First-principles data

According to AM05, SrCd2Sb2 in P-3m1 has a volume of 30.0 Å³ per atom. When it is measured, the volume is 30.04 Å³/atom (diffraction).
According to DFT (PBEsol), ceria (CeO₂) (biaxially strained by -0.75% in the (001) plane) has a volume of 13.0 Å³ per atom. When unstrained CeO2 (Fm-3m) is measured, the volume is 13.20 Å³/atom (diffraction).
At the PET-OMat-S (machine-learned potential) level, PtCuAl₃ in P3m1, no. 156 shows a volume of 15.7 Å³ per atom.
At the RPBE+D3 level, ZnSe (-2.4% axial strain in the [001] direction) shows a volume of 22.8 Å³ per atom. When unstrained ZnSe (F-43m) is measured, the volume is 22.55 Å³/atom (diffraction).